compound & symmetry & system & theory & volume [Å³ per atom] & observed \\
\hline
LiMg$_2$ & P6$_3$/mmc & - & LDA & 20.4 & - \\
β-Ge3N4 & P63/m & +2.25% uniaxial strain along [1-100] & PBEsol & 12.5 & - \\
CuCoPtNi & Pmmm & - & EAM (force field) & 11.7 & - \\
PdTe$_2$ & P$\bar{3}$m1 & at 3 GPa & PW91 & 24.2 & PdTe2 (P-3m1) at ambient pressure: volume = 23.90 Å³/atom (113 K, diffraction) \\
OsGe & P2$_1$3 & - & PBE & 15.2 & - \\
TiMoAl4 & F222 & - & EAM (force field) & 17.1 & - \\
ordered Ga$_{0.75}$Al$_{0.25}$N & Cm & - & GFN1-xTB (tight binding) & 12.8 & - \\
PdPtTe$_2$ & P$\bar{3}$m1 & - & PBE & 22.1 & - \\
TaWS$_2$Se$_2$ & P3m1 & - & r²SCAN+D3(BJ) & 20.0 & - \\
KCdBi & P4/nmm & - & PBEsol+D3(BJ) & 30.4 & - \\
A15 V3Si & Pm-3n & +0.5% biaxial strain in the (001) plane & PBEsol & 12.6 & unstrained V3Si (Pm-3n): volume = 13.30 Å³/atom (diffraction) \\
BiSb$_3$Te$_6$ & R3m & - & LDA & 31.8 & - \\